AlSnGe2 (space group Pmm2)
functional: DFT (PBEsol)
formation enthalpy: 0.15 eV per atom

ditantalum pentoxide (space group Pmm2)
functional: DFT (PBEsol)
formation enthalpy: -2.82 eV per atom
measured: Ta2O5 (phase not stated): formation enthalpy -486 kcal/mol (298 K)

ordered Bi2Se1.5Te1.5, 2D slab, constrained to the Bi4S3Te3 lattice
functional: PBE+D4
CBM depth below vacuum: 4.60 eV

Co4C2AsCl (space group P-6m2)
functional: DFT (PBEsol)
V/N: 10.6 A^3/atom

LiPrTl2 (space group R-3m), -3.6% biaxial strain in the (10-10) plane, other dimensions held
functional: DFT (PBE)
net magnetic moment μ: 0.00 μB per atom

InNiLi2 (space group F-43m), constrained to the Li2PdIn lattice
functional: DFT (PBEsol)
lowest optical-branch frequency at the BZ center (negative for an imaginary mode): 127.8 cm⁻¹

Mg3FeSi2O8 (space group Pmc21), +0.75% uniaxial strain along [010]
functional: SevenNet-0 (machine-learned potential)
V/N: 10.9 A^3/atom

ordered CoNiSi0.5Ge1.5 (space group Pm)
functional: DFT (PBEsol)
formation enthalpy: -0.41 eV per atom

ZrHf4C4O (space group R3m), +1.6% axial strain along [1-100] at fixed cross-section
functional: DFT (PBE)
average nearest-neighbour interatomic distance: 2.288 Å
shortest Hf–neighbor distance in the first coordination shell: 2.235 Å
longest Hf–neighbour distance in the first coordination sphere: 2.417 Å

CuAu-ordered Ga2AsP (space group P-4m2), -1.5% biaxial strain in the (001) plane
functional: r2SCAN+D3(BJ)
V/N: 21.0 A^3/atom

Sn2YKO6 (space group P4/mmm)
functional: r2SCAN meta-GGA
calculated electronic band gap: 2.24 eV

ZnPdMg2 (space group P4/mmm), uniaxial [001] strain of +0.5%
functional: DFT-LDA
calculated electronic band gap: 0.00 eV

hexagonal close-packed elemental tantalum
functional: EAM (force field)
remark: doubtful: it relaxed to a cell whose proportions differ from the given one's by over 8%
V/N: 17.7 A^3/atom
measured: Ta (P-421m): volume 18.41 Å³/atom (diffraction)

Mo2Re2S7Se (space group P3m1)
functional: DFT-LDA
remark: doubtful: it includes the strain energy of another functional's geometry
formation enthalpy: -0.74 eV per atom

Ni2MgO3 (space group P-3m1), biaxial ε_∥ = -3%, (0001) plane
functional: DFT (PBEsol)
remark: without LO-TO splitting
highest-frequency Γ mode without LO–TO splitting: 560 cm⁻¹

Sn3Pd5Au4 (space group P3m1), constrained to the Au4Cu5Sn3 lattice
functional: DFT (PBEsol)
DOS within ~0.4 eV of E_F: 0.381 states/eV per atom

AgCsF2 (space group R-3m)
functional: SevenNet-0 (machine-learned potential)
V/N: 21.1 A^3/atom

NaAg2NiF6 (space group P1)
functional: PBE+U
largest atomic spin magnetic moment: 1.840 μB

AlWZrC (space group P-3m1), P3m1 ordering, 0% unlike pairs
functional: DFT (PBE)
remark: doubtful: it includes the strain energy of another functional's geometry
E − E(P-6m2 ordering): 37.10 meV atom⁻¹

GeSi2 (space group P-3m1), under biaxial strain of -3.6% in the (0001) plane, other dimensions fixed
functional: r2SCAN meta-GGA
calculated smallest direct gap: 1.486 eV

VZr3O8 (space group Pm-3m), at a pressure of 2 GPa
functional: DFT (PBEsol)
a-axis lattice constant: 4.973 Å
ρ: 6.112 g/cm3
average nearest-neighbour interatomic distance: 2.120 Å
shortest V–neighbor distance in the first coordination shell: 2.104 Å
longest V–neighbour distance in the first coordination sphere: 2.104 Å
(V − V_0)/V_0: -0.770 %

tungsten mononitride (space group P63mc)
functional: DFT (PBE)
a-axis lattice constant: 2.918 Å
c lattice constant: 6.459 Å
ρ: 13.79 g/cm3
average nearest-neighbour interatomic distance: 2.006 Å
minimum W–neighbor distance d_min: 2.006 Å
measured: WN (hexagonal, P-6m2): density 15940 kg/m³, or 15.94 g/cm³

Zr2Ni2ZnGe (space group Amm2), -2% uniaxial strain along [010]
functional: DFT (PBE)
V/N: 15.3 A^3/atom

AlGaO3 (space group R3), biaxial ε_∥ = +0.75%, (0001) plane
functional: DFT (PBE)
a-axis lattice constant: 5.033 Å
c lattice constant: 13.60 Å
ρ: 4.835 g/cm3
average nearest-neighbour interatomic distance: 1.907 Å
shortest O–neighbor distance in the first coordination shell: 1.875 Å
longest O–neighbour distance in the first coordination sphere: 2.220 Å

AlB2N3 (space group P63/mmc)
functional: DFT-LDA
DOS within ~0.4 eV of E_F: 0.380 states/eV per atom

Ti3O (space group P312)
functional: CHGNet 0.3.0 (machine-learned potential)
V/N: 13.7 A^3/atom
measured: Ti3O (P-31c): volume 13.72 Å³/atom (diffraction)

ordered Hf0.5Ti0.5TaSi2 (space group Pmm2)
functional: DFT (PBEsol)
DOS within ~0.2 eV of E_F: 0.460 states/eV per atom

GeSiN2O (space group Cm)
functional: DFT (PBEsol)
a-axis lattice constant: 5.649 Å
length of lattice vector b: 9.142 Å
c lattice constant: 5.007 Å
ρ: 3.718 g/cm3
average nearest-neighbour interatomic distance: 1.721 Å
β angle of the conventional unit cell: 90.51 °

ordered Sn0.2Si0.3Ge0.5 (space group Cm)
functional: r2SCAN meta-GGA
remark: doubtful: it includes the strain energy of another functional's geometry
formation enthalpy: 0.07 eV per atom

ordered Ba0.25Sr0.25Ca0.5TiO3 (space group I4/mmm), biaxial ε_∥ = +3%, (001) plane
functional: DFT (PBE)
V/N: 12.7 A^3/atom

SrPb3 (space group Pm-3m)
functional: DFT (PBEsol)
V/N: 30.1 A^3/atom
measured: SrPb3 (P4/mmm): volume 30.84 Å³/atom (diffraction)

rutile SnO2 (space group P42/mnm), +1.5% biaxial strain in the (001) plane
functional: HSE06@PBE
calculated electronic band gap: 2.21 eV
measured: unstrained SnO2 (P42/mnm): band gap 3.5 eV (approximate)